| formula | case | theory | V/N [Å³ per atom] | experiment |
|---|---|---|---|---|
| monoclinic zirconia | ε_biax = +0.75% in the (001) plane | rigid-ion Morse (force field) | 11.9 | unstrained ZrO2 (P21/c): volume = 11.72 Å³/atom (diffraction) |